Simulation summary

We ran DFT-PBE on a (111)-oriented NaTl-type ZnLi surface (Fd-3m) (14.0 Å thick film) (remark: doubtful) and found that its N(E) within ~0.2 eV of E<sub>F</sub> is 0.344 states/eV per atom. We ran r2SCAN+D3(BJ) on a neutral vacant S site in W<sub>2</sub>SSe<sub>3</sub> (P-1) (24-atom host supercell) and found that its average outward displacement of the defect's nearest neighbors is -0.056 Å and its largest displacement magnitude among host-lattice atoms is 0.105 Å. When a B atom occupying a Si lattice site (site 1 of 2) in SnMg<sub>4</sub>GeSi<sub>2</sub>N<sub>8</sub> (P1) (substituted fraction x = 1/4) is calculated with DFT-PBEsol, the total spin magnetic moment of the cell is 1 Bohr magnetons and the largest atomic spin magnetic moment is 0.249 Bohr magnetons. When MoTiSi<sub>2</sub> (Pmn2<sub>1</sub>) is calculated with PET-MAD-S 1.6 (machine-learned potential) (remark: doubtful: it relaxed to a cell whose proportions differ from the given one's by over 8%), the incompressibility is 175 GPa. We ran PET-OMat-S (machine-learned potential) on the (100) surface of CdZn4Se5 (I-4m2) (6.0 Å film) and found that its surface energy σ is 0.32 J/m^2. When the (110) surface of AlN (F-43m) (7.8 Å film) is calculated with DFT-PBE, the mean NN distance is 1.853 Å, the geometric slab thickness excluding atomic radii is 6.209 Å and the shortest interatomic distance is 1.796 Å. We ran DFT-PBEsol on a slab cut parallel to the (110) plane of SnHfS<sub>4</sub> (film thickness ~8 Å, {100}-oriented with respect to the parent cubic axes, Te in place of the outermost S) and found that its calculated minimum vertical band gap is 0.310 eV. We ran DFT-PBE on a N atom occupying an O lattice site (2-fold site) in bismuth niobate (Pnna) (substituted fraction x = 1/32) and found that its total spin magnetic moment of the cell is 1 Bohr magnetons and its largest atomic spin magnetic moment is 0.588 Bohr magnetons. We ran PET-MAD-S 1.6 (machine-learned potential) on Hf6ZrTiC2N6 (Pm) and found that its ΔE<sub>f</sub> is -1.76 eV/atom. When La substituting for Sr in SrPtSi (P213) (1 in 8) is calculated with PET-OMat-S (machine-learned potential), the ΔE<sub>sub</sub> is -0.45 eV. We ran DFT-HSE06 on Pb<sub>2</sub>RbPBr<sub>2</sub> (P-6m2) and found that its calculated largest E<sub>g</sub> near the Fermi energy is 0.690 eV and its calculated energy gap between occupied and unoccupied states is 0.690 eV. When MoW<sub>2</sub>S<sub>3</sub>Se<sub>3</sub> (Cm) is calculated with vdW-DF2 (remark: doubtful: the k-points may have missed a band edge, or a crossing of bands), the calculated minimum vertical band gap is 1.282 eV. When a (010)-oriented In<sub>2</sub>Te<sub>2</sub>S surface (Cm) (6.4 Å thick film) is calculated with DFT (LDA), the calculated minimum vertical band gap is 1.167 eV. We ran DFT-PBEsol on a (11-20)-oriented lonsdaleite silicon surface (H-terminated 3.8 Å slab) and found that its valence band maximum below the vacuum level is 5.64 eV. We ran DFT (LDA) on a (100)-oriented Al<sub>2</sub>GaNP<sub>2</sub> surface (I-4m2) (7.3 Å thick film) and found that its valence band maximum below the vacuum level is 5.18 eV. When a neutral vacant N site (next to 3 Ga and 3 Sc) in GaInSc<sub>2</sub>N<sub>4</sub> (R-3m) (32-atom host supercell) is calculated with DFT-PBEsol, the average outward displacement of the defect's nearest neighbors is 0.017 Å and the largest displacement magnitude among host-lattice atoms is 0.044 Å. We ran DFT (LDA) on CuAu<sub>3</sub> (Pm-3m) (remark: doubtful) and found that its N(E) within ~0.2 eV of E<sub>F</sub> is 0.330 states/eV per atom. When a 2D sheet of Zn<sub>2</sub>PBr (R3m) (thickness 1 layer) is calculated with PBE+D2 (remark: doubtful), the valence band maximum below the vacuum level is 4.10 eV. When a sheet of alpha-GeSe (Pnma) (1 layer) is calculated with DFT-PBEsol, the E<sub>vac</sub> − E<sub>CBM</sub> is 3.54 eV. Experimentally, GeSe (Pnma) has an electron affinity of 4.27 eV (ionisation energy less the band gap). When NaCl-type lithium hydride is calculated with DFT-PBE, the cell parameter a is 3.999 Å, the crystal density is 0.826 g/cc, the mean NN distance is 1.999 Å and the mean Li–neighbor distance (6 nearest neighbors) is 1.999 Å. In the lab, it shows a = 4.08 Å (NaCl type, 298 K) and a density of 0.78 g/cm³ (288 to 293 K). When 4H-niobium diselenide (P-6m2) is calculated with DFT (LDA), the N(E) within ~0.4 eV of E<sub>F</sub> is 0.744 states/eV per atom. We ran vdW-DF-cx on a sheet of Hf2ZrS4Se2 (C2/m) (1 layer) and found that its calculated band gap is 0.90 eV. When the (001) surface of Sc2AlN3 (Immm) (18.5 Å film) is calculated with PET-OMat-S+D3(BJ) (machine-learned potential), the surface energy σ is 3.11 J/m^2. We ran DFT-r2SCAN on the (100) surface of NaNO2 (Imm2) (7.1 Å film) and found that its E<sub>vac</sub> − E<sub>CBM</sub> is 3.06 eV. When an O atom occupying a C lattice site in Al<sub>2</sub>Ti<sub>4</sub>BC (P-3m1) (substituted fraction x = 1/4) is calculated with DFT-PBEsol, the cell parameter a is 3.070 Å, the c lattice constant is 13.72 Å, the average distance from the dopant site to its 6 nearest neighbors is 2.109 Å and the change in average atomic volume is -0.932 %. When a sheet of SnGe5S3Se3 is calculated with DFT-PBE, the mixing enthalpy ΔH<sub>mix</sub> with respect to Sn<sub>2</sub>SSe and Ge<sub>2</sub>SSe in the same 2D structure is -3.177 meV atom⁻¹. We ran DFT-HSE06 on a 2D sheet of alpha-tin selenide (Pnma) (number of layers: 3) and found that its E<sub>vac</sub> − E<sub>CBM</sub> is 3.44 eV. Measurements on SnSe (orthorhombic (GeS-type, Pnma)) find an electron affinity of 4.03 eV ((100) face, photoemission plus optical absorption). We ran DFT-PBE on the (010) surface of TaW (Cmmm) (6.9 Å film) and found that its WF is 4.81 eV. We ran AM05 on 3C-SiC (F-43m) and found that its VRH shear modulus G is 187.1 GPa, its aggregate Young's modulus Y (VRH) is 437.9 GPa, its mixing energy relative to Si and C in the Fd-3m structure is -260.8 meV atom⁻¹, its Voigt-Reuss-Hill Poisson ratio ν<sub>VRH</sub> is 0.170, its longitudinal wave velocity of the polycrystalline aggregate is 12.09 km s⁻¹ and its transverse sound velocity v<sub>t</sub> of the polycrystalline aggregate is 7.620 km s⁻¹. Measurements on it find a shear modulus of 192 GPa (zinc blende (3C, beta), quoted earlier experiment), a Young's modulus of 480 GPa (β, zincblende), a Poisson's ratio of 0.14 (3C (β)) and a longitudinal speed of sound of 11.2 km/s (cubic). Measurements on SiC (phase not stated) find a transverse speed of sound of 7600 m/s, or 7.6 km/s (ceramic, 1.8% porosity). When Zr4TiCN4 (Immm) is calculated with DFT-r2SCAN, the cell parameter a is 3.229 Å, the length of lattice vector b is 4.537 Å and the c lattice constant is 16.11 Å. When a P atom occupying a S lattice site (site 1 of 2) in 4H-tin disulfide (substituted fraction x = 1/16) is calculated with PBE+D3(BJ), the total spin magnetic moment of the cell is 1 Bohr magnetons and the largest atomic spin magnetic moment is 0.222 Bohr magnetons. When a 2D sheet of H<sub>2</sub>Al<sub>2</sub>S<sub>3</sub>O is calculated with PET-OMat-S (machine-learned potential), the average two-dimensional elastic modulus E<sub>2D</sub> is 46.40 N/m.